First-principles data

* beryllium aluminum oxide (BeAl2O4) (Pnma): r2SCANh theoretical smallest valence-to-conduction band separation at the same k-point 8.37 eV, mass per unit volume 3.74 g/cc, formation energy with respect to competing phases -17 meV atom⁻¹ [experiment: band gap 9.0 eV (single crystal, 300 K, estimate from VUV reflection and luminescence excitation spectra), density 3.6997 g/cm³ (chrysoberyl, orthorhombic, X-ray)]
* Sc3Ga5O12 (Ia-3d): HSE06 theoretical smallest valence-to-conduction band separation at the same k-point 5.45 eV
* Mg2Ga2S5 (P-3m1): r2SCAN+rVV10 theoretical smallest valence-to-conduction band separation at the same k-point 1.81 eV
* Zr3Ni3Sb4 (I-43d): HSE06 theoretical smallest valence-to-conduction band separation at the same k-point 0.88 eV
* Al3CrO6 (R3): HSE06 theoretical smallest valence-to-conduction band separation at the same k-point 5.66 eV
* ZrSnO3 (R-3c): r²SCAN theoretical smallest valence-to-conduction band separation at the same k-point 2.35 eV
* Cr2(PO4)(P2O7) (C2/c): r2SCAN+U theoretical smallest valence-to-conduction band separation at the same k-point 0.13 eV
* Hg3Ti2O7 (Cmc21): HSE06 theoretical smallest valence-to-conduction band separation at the same k-point 2.15 eV, theoretical band gap with SOC 2.12 eV
* actinium(III) oxide (Ac2O3) (P-3m1): HSE06 theoretical smallest valence-to-conduction band separation at the same k-point 5.21 eV
* BiGa2Se4 (P4/nnc): HSE06 theoretical smallest valence-to-conduction band separation at the same k-point 2.86 eV, theoretical band gap with SOC 2.00 eV
* MgCd2O3 (Cmc21): HSE06 theoretical smallest valence-to-conduction band separation at the same k-point 2.28 eV
* Sr3CaSn4O12 (Pm): HSE06 theoretical smallest valence-to-conduction band separation at the same k-point 3.81 eV, mass per unit volume 6.20 g/cc, formation energy with respect to competing phases 8 meV atom⁻¹